DFT results

Compound	Symmetry	Case	Functional	Result	measured
Ba₂MoO₅	P1, no. 1	-	HSE	net magnetic moment 0.00 μB per atom	-
V₃Mn₄Al	Im-3m, no. 229	-	r²SCAN	mean energy of a set of vacancies 2.46 eV	-
YZr3N4	R-3m	-	r²SCAN	density 6.90 g/cm³; energy above competing phases 13 meV/atom; cohesive energy 6.99 eV/atom; states at Fermi level 0.29 per eV per atom	-
B2 FeAl	-	spin polarisation off	r²SCAN	bulk modulus 198 GPa	FeAl (Pm-3m): bulk modulus 152 GPa
Ca₃Bi₂O	Pbam, no. 55	-	r²SCAN	bulk modulus 42 GPa	-
B6As	R-3m	-	r2SCAN+rVV10	elongation of the equilibrium shape 1.08; flatness of the equilibrium shape 1; share of the equilibrium shape on its main form of face 47 %; mean surface energy of the equilibrium shape 2.57 J/m²; formation energy of a 5 nm particle -0.020 eV per atom; sphericity of the equilibrium shape 0.93	-
Zr₃GeO₈	I-42m, no. 121	compare: mixture	DFT-LDA	computed band gap in LDA 4.07 eV	-
ScRhSb	F-43m, no. 216	-	r²SCAN	formation energy -1.05 eV per atom	-
cubic CrN	-	-	r2SCAN+U	density 6.06 g/cm³; energy above competing phases -368 meV/atom	density 6.1 g/cm³ (B1, X-ray density)
La₂OS₂	P2₁/c, no. 14	-	HSE	volume 22.6 Å³ per atom	-
Mg₄VO₅	I4/m, no. 87	-	r2SCANh	computed band gap 3.15 eV	-
Sc₂Co₃Al	R-3m, no. 166	-	r2SCAN+rVV10	computed band gap 0.00 eV	-